First-principles data

When electrons in NASICON-type KSn2(PO4)3 is calculated with HSE06 + spin-orbit coupling, the maximum power factor per unit relaxation time (PF/τ) at room temperature is 3.0 ×10¹⁰ W/(m K² s), the maximum power factor per unit relaxation time (PF/τ) at 600 K is 8.2 ×10¹⁰ W/(m K² s) and the maximum power factor per unit relaxation time (PF/τ) at 900 K is 15 ×10¹⁰ W/(m K² s). When BaZnCr2O8 (R-3) (at 600 K) is calculated with r2SCAN, the median free path of the heat carriers is 5.2 nm, the median vg (heat carriers) is 2.2 km s⁻¹ and the median heat-carrier lifetime is 1.8 ps. When BaSrGeS4 (P2_1/m) is calculated with r2SCAN and r2SCAN+rVV10 (remark: has imaginary modes), the high-frequency dielectric constant ε∞ is 4.63, the index of refraction (n) is 2.15, the linear birefringence is 0.032, the sub-bandgap reflectance is 0.133, the electronic part of the polarisability (αel) is 24.0 Å³ per formula unit and the ωLO,max is 439 1/cm. When LiPr2(CN2)2F3 (C2/c) (at 300 K) is calculated with r2SCAN, the median free path of the heat carriers is 15 nm, the median vg (heat carriers) is 3.0 km s⁻¹ and the median heat-carrier lifetime is 4.8 ps. When BaAu2SiSe4 (I222) (at 600 K) is calculated with r2SCAN+rVV10, the cubic anharmonic force as a percentage of the harmonic force at classical thermal displacements is 29, the percentage of the inverse lifetime of heat-carrying phonons due to four-phonon collisions is 24 and the tunnelling contribution as a percentage of thermal conductivity is 21. When electrons in bismuth disulfide (C2/m) is calculated with HSE06 + spin-orbit coupling, the S at carrier concentration 1e+18 cm⁻³ and T = 600 K is -602 μV K⁻¹, the S at carrier concentration 1e+19 cm⁻³ and T = 600 K is -404 μV K⁻¹, the S at carrier concentration 1e+20 cm⁻³ and T = 600 K is -211 μV K⁻¹ and the S at carrier concentration 1e+21 cm⁻³ and T = 600 K is -55 μV K⁻¹. When Rb4MgCdPb2 (C2/m) is calculated with r2SCAN, the ⟨ωph⟩ is 72 1/cm, the Debye temperature from the mean phonon frequency is 138 K, the widest phononic band gap is 120 1/cm, the ZPE is 13.3 meV per atom and the specific heat at constant volume at 298 K is 0.220 J g⁻¹ K⁻¹. When V3N2 (R-3c) is calculated with r2SCAN, the mean force-constant self-term for V is 256 N/m and the mean force-constant self-term for N is 280 N/m. When RhTe6I3 (R-3c) (at 300 kelvin) is calculated with r2SCAN+rVV10, the upper cut-off frequency enclosing 50% of the integrated spectral thermal conductivity κ(ω) is 26 1/cm and the upper cut-off frequency enclosing 90% of the integrated spectral thermal conductivity κ(ω) is 104 1/cm. We ran r2SCAN+rVV10 on LaScTe3 (Pnma) and found that its mean force-constant self-term for La is 83 N/m, its mean force-constant self-term for Sc is 99 N/m and its mean force-constant self-term for Te is 83 N/m. When Ag3VSe2S2 (Cmm2) is calculated with HSE06, the high-frequency dielectric constant ε∞ is 5.22, the index of refraction (n) is 2.28, the linear birefringence is 0.037, the sub-bandgap reflectance is 0.153 and the electronic part of the polarisability (αel) is 30.0 Å³ per formula unit. We ran HSE06 on the Mg 2p3/2 core level of ordered Mg0.25Hg0.75Te (P-43m) and found that its electron binding energy with the valence band edge Ev taken as zero is 49.75 eV. When BaSrAuP (F-43m) is calculated with HSE06 + spin-orbit coupling, the undoped thermopower S at 600 K with relaxation time inversely proportional to the DOS is -510 μV K⁻¹ and the undoped thermopower S at 900 K with relaxation time inversely proportional to the DOS is -364 μV K⁻¹. When Hf3Ge2 (P4/mbm) is calculated with r2SCAN, the electrical resistivity at 300 K is 45 micro-ohm cm. Experimentally, Hf3Ge2 (P4/mbm) has a resistivity of 110 μΩ cm (polycrystal, 293 K, four-probe). We ran r2SCAN+rVV10 on CaSb2F12 (P-1) and found that its V/N is 14 Å³/atom. We ran r2SCAN+rVV10 on Ba3Sr3Bi2N2 (P63/mmc) (at 300 K) and found that its phononic part of the thermal conductivity for heat flow along the crystallographic a axis is 0.85 W m⁻¹ K⁻¹, its phonon thermal conductivity along b is 0.85 W m⁻¹ K⁻¹ and its lattice part of the thermal conductivity along c is 1.0 W m⁻¹ K⁻¹. We ran r2SCAN+rVV10 on SrLaAsSe (R3m) and found that its root-mean-square displacement of selenium along the c axis at 298 K is 0.091 Å and its rms displacement of Se perpendicular to c at 298 K is 0.094 Å. We ran HSE06 + spin-orbit coupling on electrons in Mg4P6N12Te (I-43m) and found that its maximum S²σ/τ at room temperature for abs(S) ≥ 100 μV/K is 6.4 ×10¹⁰ W/(m K² s) and its maximum S²σ/τ at 600 K for abs(S) ≥ 100 μV/K is 24 ×10¹⁰ W/(m K² s). We ran r2SCAN + spin-orbit coupling on PtHg4 (Im-3m) (remark: The undoped crystal's own electrons and holes change the coefficient by 10 μV/K or more up to 10²¹ per cm³ at 300 K, up to 10²¹ at 600 K and up to 10²¹ at 900 K, and the second set's often at heavier doping and lower temperature too. Those values hang on the overlap, and on giving electrons and holes the same relaxation time. HSE06 gives these bands no gap) and found that its intrinsic carrier density at room temperature is 6.1e+20 cm^-3, its intrinsic carrier density at 600 K is 6.5e+20 cm^-3 and its intrinsic carrier density at 900 K is 7e+20 cm^-3. When electrons in ScAgGe (P-62m) is calculated with r2SCAN + spin-orbit coupling (remark: The undoped crystal's own electrons and holes change the coefficient by 10 μV/K or more up to 10²¹ per cm³ at 300 K, up to 10²¹ at 600 K and up to 10²¹ at 900 K, and the second set's often at heavier doping and lower temperature too. Those values, of which some even have their sign reversed, hang on the overlap, and on giving electrons and holes the same relaxation time. r2SCAN can close a real gap. HSE06 gives these bands no gap), the S at carrier concentration 1e+18 cm⁻³ and T = 300 K is -16 μV K⁻¹, the S at carrier concentration 1e+19 cm⁻³ and T = 300 K is -16 μV K⁻¹, the S at carrier concentration 1e+20 cm⁻³ and T = 300 K is -18 μV K⁻¹ and the S at carrier concentration 1e+21 cm⁻³ and T = 300 K is -11 μV K⁻¹. We ran HSE06 + spin-orbit coupling on holes in defect chalcopyrite zinc selenogallate (I-4) and found that its S at carrier concentration 1e+18 cm⁻³ and T = 300 K is 524 μV K⁻¹, its S at carrier concentration 1e+19 cm⁻³ and T = 300 K is 329 μV K⁻¹, its S at carrier concentration 1e+20 cm⁻³ and T = 300 K is 154 μV K⁻¹ and its S at carrier concentration 1e+21 cm⁻³ and T = 300 K is 53 μV K⁻¹. We ran r2SCAN on MoRu7 (P-6m2) (at 300 kelvin) and found that its cubic anharmonic force as a percentage of the harmonic force at classical thermal displacements is 12, its percentage of the inverse lifetime of heat-carrying phonons due to four-phonon collisions is 13 and its tunnelling contribution as a percentage of thermal conductivity is 1. When ZnNi(CN)4 (P42/mcm) is calculated with r2SCAN, the per cent change in a-axis length for a unit-cell volume change of 1 per cent is 0.79 and the % change in c per 1% change in cell volume is -0.58. When holes in barium gallate (Ama2) is calculated with r2SCAN + spin-orbit coupling, the S at carrier concentration 1e+18 cm⁻³ and T = 600 K is 801 μV K⁻¹, the S at carrier concentration 1e+19 cm⁻³ and T = 600 K is 602 μV K⁻¹, the S at carrier concentration 1e+20 cm⁻³ and T = 600 K is 405 μV K⁻¹ and the S at carrier concentration 1e+21 cm⁻³ and T = 600 K is 213 μV K⁻¹.